InP2N3 (Cm, monoclinic) was studied in HSE03, where its theoretical min. direct gap equals 1.317 eV. Within PBEsol+D3(BJ), alpha-BeO (+1.6% [0001] uniaxial strain, lateral dimensions fixed) is found to have a theoretical min. direct gap of 7.421 eV. As measured, unstrained BeO (wurtzite, P63mc) has a band gap of 10.6 eV. Within HSE06@PBE, BaSrZr2O6 (I-42m) is found to have a theoretical min. direct gap of 5.340 eV. akimotoite (MgSiO3) was studied in HSE06@PBE, where its theoretical min. direct gap equals 7.746 eV. Experimentally, MgSiO3 (enstatite, Pbca) has a band gap of 8.8 eV (300 K, normal-incidence specular reflectance).